Computed values

[r2SCAN+D3(BJ)] C₈H₄N₂ in P2₁/c, monoclinic: volume = 11.0 Å³/atom; vs lab value: volume 11.77 Å³/atom (293 K, diffraction)